Task: estimate the r²SCAN result for barium tin oxide (BaSn$_2$O$_5$) (Cmmm).
Answer: volume 13.7 Å³/atom

Task: estimate the r²SCAN result for lithium niobium oxide (Li$_5$NbO$_4$) (C2/c).
Answer: density 3.71 g/cm³, energy above competing phases 67 meV/atom and cohesive energy 4.73 eV/atom

Q: What does r²SCAN give for delafossite silver aluminate (R-3m) (spin-paired calculation)?
A: The computed band gap is 1.86 eV.
Measurements on AgAlO2 (3-layer polytype, R-3m) find a band gap of 3.2 eV (powder, diffuse reflectance).

Q: What does HSE06 give for I3 La2 N1 (P-1)?
A: The computed least direct gap is 3.70 eV.

Q: What does r2SCAN+U+rVV10 give for Fe8 H6 O15 (C2)?
A: The net magnetic moment is 0.00 μB/atom.

Task: estimate the PBEsol result for magnesium molybdenum nitride (Mg$_3$MoN$_4$) (P-1).
Answer: density 4.59 g/cm³ and energy above competing phases 56 meV/atom

Q: What does r²SCAN give for rhombohedral gallium fluoride?
A: The formation energy is -2.90 eV/atom.
In experiments on it, the formation enthalpy is -1163 kJ/mol (298 K).

Task: estimate the r2SCAN+U result for silver iron zirconium oxide (Ag$_2$Fe$_2$ZrO$_5$) (P6$_3$/mmc).
Answer: density 6.34 g/cm³, energy above competing phases 397 meV/atom and states at Fermi level 0.34 per eV per atom

Q: What does r²SCAN give for BaFeZnP2 (P4/nmm)?
A: The formation energy is -0.82 eV/atom.

Task: estimate the r²SCAN result for dichromium boride (Cr$_2$B) (I4/mcm).
Answer: shear modulus 205 GPa and Young's modulus 506 GPa

Q: What does HSE06 give for O6 Os1 Sb2 (C2/c)?
A: The computed least direct gap is 1.60 eV and the density is 7.65 g/cm³.

Task: estimate the HSE06 result for RbKAuBi intermetallic (Pnma).
Answer: computed least direct gap 1.56 eV and computed band gap with spin-orbit coupling 1.32 eV

Q: What does r2SCAN+rVV10 give for lanthanum bismuth palladium sulfide (LaBiPdS$_5$) (Pca2$_1$)?
A: The formation energy is -1.03 eV/atom.

Q: What does r²SCAN give for the (103) surface of V4MnFe3 (P4/mmm)?
A: The surface energy is 2.69 J/m2.

Q: What does r²SCAN give for Ni9Te2S4 (P321)?
A: The net magnetic moment is 0.00 μB/atom.

Q: What does r2SCAN+rVV10 give for Ni3SnTe4 (R3m)?
A: The volume is 21.6 Å³/atom.